Calculations on a 2D sheet of SnS$_2$ (-1.6% uniaxial strain along the shortest lattice vector) with HSE06@PBE yield a CBM depth below vacuum of 5.02 eV.
Calculations on a 2D sheet of CaCl$_2$ (uniaxially strained in-plane by +3%, normal to a shortest lattice vector) with HSE06@PBE yield a calculated minimum vertical band gap of 7.647 eV.
With DFT (PBE), we obtain for GeTiO$_4$ in No. 65 (cell parameters taken from GeSiO$_4$) a direction-averaged hole mass m$_h$ (harmonic mean) of 1.483 m_0.
Calculations on SnSbF in No. 187 (pressure: 4 GPa) with LDA (VWN) yield a near-Fermi-level density of states (DOS, window half-width ≈ 0.2 eV) of 0.451 states/eV per atom and a mean Fermi velocity ⟨v$_F$⟩ of 7.260 10⁵ m/s.
Calculations on AgHgPd$_2$ in No. 12 (ε$_{biax}$ = +1% in the (010) plane) with DFT (PBE) yield a maximum first-shell Ag–neighbour separation r$_{max}$ of 2.953 Å and a strain component in the direction normal to (010) of -1.095 %.
With DFT (PBEsol), we obtain for BiPbO$_3$ in No. 221 a cell parameter a of 4.314 Å, a calculated density of 9.602 g cm⁻³ and an average nearest-neighbor distance ⟨d$_{NN}$⟩ of 2.336 Å.
With WC, we obtain for a 2D sheet of FeCl$_2$ (cell parameters taken from FeBr$_2$) a WF of 5.50 eV.
With DFT (PBEsol), we obtain for Ga$_3$In$_2$YSc$_3$As$_9$ in No. 157 a near-Fermi-level density of states (DOS, window half-width ≈ 0.4 eV) of 0.364 states/eV per atom.
Calculations on Pb2AlTaO6 in Fm-3m with DFT (PBEsol) yield an elastic stiffness constant C$_{44}$ of 110.3 GPa, a Poisson's ratio (Voigt–Reuss–Hill average) of 0.279, a polycrystalline longitudinal sound velocity of 5.667 km/s, a shear sound speed (polycrystalline) of 3.140 km/s and a Debye temperature from elastic wave velocities of 454.8 K.
Calculations on TaTiSi$_2$ in No. 25 with MACE-MPA-0 (machine-learned potential) yield a compression modulus of 116 GPa.
Calculations on Cd2SO4 in P2/c with mBJ yield a calculated minimum vertical band gap of 3.376 eV.
With SevenNet-l3i5+D3(BJ) (machine-learned potential), we obtain for AlCu$_2$ScO$_4$ in No. 12 (remark: without LO-TO splitting) a maximum zone-center phonon frequency (no LO-TO splitting) of 716 1/cm.
With PBE+U, we obtain for FePO$_3$ in No. 160 (ε$_{biax}$ = -1.5% in the (0001) plane) a magnetic moment per atom of 0.00 μ_B/atom.
With HSE06@PBE, we obtain for SiGe in No. 26 a calculated minimum vertical band gap of 1.249 eV.
Calculations on In$_3$GaSb$_2$Bi$_2$ in No. 8 with DFT-LDA (remark: doubtful) yield a near-Fermi-level density of states (DOS, window half-width ≈ 0.2 eV) of 0.038 states/eV per atom.
With HSE06@PBE, we obtain for SnGeSi$_2$O$_8$ in No. 5 (+0.8% [100] uniaxial strain) a calculated minimum vertical band gap of 5.341 eV.
With PET-MAD-S 1.6 (machine-learned potential), we obtain for AlGaScN$_3$ in No. 156 a ΔH$_f$ of -1.26 eV/atom.
Calculations on Ga$_2$Ir$_2$Y$_3$Sb$_2$ in No. 12 (uniaxially strained by +1.5% along [001], zero transverse strain) with SevenNet-0 (machine-learned potential) yield a strain energy per atom of 1.877 meV per atom and a uniaxial stress (+ tensile, − compressive) of 1.845 GPa.
Experimentally, unstrained WFeO4 (P2/c) has an ordered moment of 4.75 μB (for Fe, 30 K, neutron powder diffraction). With DFT (PBEsol), we obtain for wolframite-type WFeO$_4$ (+1.5% [100]/[010] shear strain) a near-Fermi-level density of states (DOS, window half-width ≈ 0.4 eV) of 0.465 states/eV per atom, a spin polarization around the Fermi energy of -99.55 %, a maximum spin magnetic moment on a single atom of 3.541 Bohr magnetons, a strain energy per atom of 0.367 meV per atom and a shear stress of 0.770 GPa.
Calculations on AlTiI$_6$ in No. 146 with rVV10 yield a min. optical phonon freq. at Γ (imag. as negative) of 22.94 1/cm.
Calculations on W2Se3Te in P3m1 (+1.2% uniaxial strain along [1-100]) with rev-vdW-DF2 yield a calculated minimum vertical band gap of 1.064 eV.
With PBE+SOC, we obtain for TaNb3C2N2 in Pmm2 (remark: doubtful: the k-mesh, or the interpolation on it, may be too coarse) a near-Fermi-level density of states (DOS, window half-width ≈ 0.2 eV) of 0.455 states/eV per atom.
With DFT (PBE), we obtain for Bi$_2$O$_2$Se in No. 139 (+1.5% [001] uniaxial strain) a mean strain normal to the load axis of -0.264 %.
Calculations on AsSb$_3$STe$_5$ in No. 160 with PBE+D3(BJ) yield a ΔH$_f$ of -0.12 eV/atom.
Calculations on a 2D sheet of Ga$_2$SeS with WC yield a ΔH$_f$ of -0.60 eV/atom.
With PBE0, we obtain for GaAl6P7 in Cm a calculated band gap of 2.95 eV.
Calculations on BiSb$_3$Se$_3$Te$_3$ in No. 160 (pressure: 1.5 GPa) with r2SCAN+D3(BJ) yield a relative volume change of -3.971 %.
With PET-OMAD-S+D3(BJ) (machine-learned potential), we obtain for ZnRu$_2$Sr$_6$O$_{12}$ in No. 12 a mean atomic volume of 13.2 Å^3/atom.
With rev-vdW-DF2, we obtain for Ti2TaCo3 in Cm (-2.4% uniaxial strain along [001]) a calculated band gap of 0.00 eV.
Calculations on Ni$_6$ZrCaSi$_4$ in No. 191 (cell parameters taken from CaZrRh$_6$Si$_4$) with DFT (PBE) (remark: doubtful) yield a near-Fermi-level density of states (DOS, window half-width ≈ 0.4 eV) of 0.878 states/eV per atom.
With GFN1-xTB (tight binding), we obtain for Al$_5$P$_4$As in No. 160 a compression modulus of 69 GPa.
Calculations on Cd4SSeTe2 in P3m1 (+1.5% biaxial strain in the (0001) plane, other dimensions held) with r2SCAN+D3(BJ) yield a calculated minimum vertical band gap of 0.595 eV.